[r²SCAN] zinc-blende aluminum arsenide [F-43m]: enthalpy of formation = -0.63 eV atom⁻¹ [observed: formation enthalpy -28 kcal/mol]
[BEEF-vdW] marcasite-type chromium diantimonide: V/N = 23.9 A^3/atom [observed: volume 22.59 Å³/atom (diffraction)]
[MS2] perovskite potassium tantalate: unit-cell parameter a = 3.986 Å [observed: a = 3.989 Å (perovskite, cubic, 298 K)]
[r²SCAN] CsNbB2O6 [Pmn21]: calculated energy gap = 3.80 eV
[BLYP] Fe2BP3O12 [P63/m]: calculated energy gap = 1.27 eV
[HISS] stannite copper cadmium tin selenide, on the r2SCAN structure: calculated Eg^dir = 1.00 eV [observed: band gap 0.96 eV (tetragonal)]
[MS2] NaClO3 [P213]: aggregate shear modulus = 14.9 GPa, isotropic modulus of elasticity E = 38.3 GPa, ν_iso = 0.280, stiffness matrix element C11 = 53.4 GPa, stiffness matrix element C12 = 16.7 GPa, stiffness matrix element C13 = 16.7 GPa [observed: shear modulus 13.56 GPa (cubic, 298 K, Hill average of single-crystal constants, resonance), Poisson's ratio 0.277 (cubic, 298 K, Hill average of single-crystal constants, resonance), C11 49.2 GPa (cubic, single crystal, 298 K), C12 14.1 GPa (single crystal, 293 K, ultrasonic)]
[optB86b-vdW] PdPb2 [I4/mcm]: unit-cell parameter a = 6.944 Å, c-axis lattice parameter = 5.869 Å [observed: a = 6.849, c = 5.833 Å (CuAl2 type, X-ray diffraction)]
[GGA-PBE] TlBiS2 (thallium bismuth sulfide) [R-3m]: enthalpy of formation = -0.42 eV atom⁻¹
[r²SCAN] PbHfO3 [Pbam]: electronic contribution to the dielectric constant = 5.54
[HSE06] tetragonal CsAuBr3 perovskite [I4/mmm]: unit-cell parameter a = 7.928 Å, c-axis lattice parameter = 11.742 Å [observed: a = 7.787 Å (tetragonal distorted perovskite, single crystal, 298 K, single-crystal X-ray diffraction)]
[revPBE+D3] LuNiSi3 [Cmmm]: enthalpy of formation = -0.77 eV atom⁻¹
[revPBE+D3] pseudo-hollandite TlCr5Se8 (remark: D3 may have made this false; in its own antiferromagnetic order): total magnetic moment per atom = 0.00 Bohr magnetons per atom
[AM05] AlTi4N3 MAX phase: stiffness matrix element C33 = 388 GPa, stiffness matrix element C44 = 170 GPa, stiffness matrix element C66 = 163 GPa
[HSEsol] GdC2 (gadolinium dicarbide) [I4/mmm]: unit-cell parameter a = 3.688 Å, c-axis lattice parameter = 6.218 Å [observed: a = 3.718, c = 6.275 Å (diffraction)]
[OFR2] VCo3 [P63/mmc]: V/N = 10.4 A^3/atom [observed: VCo3 (P6/mmm): volume 11.21 Å³/atom (diffraction)]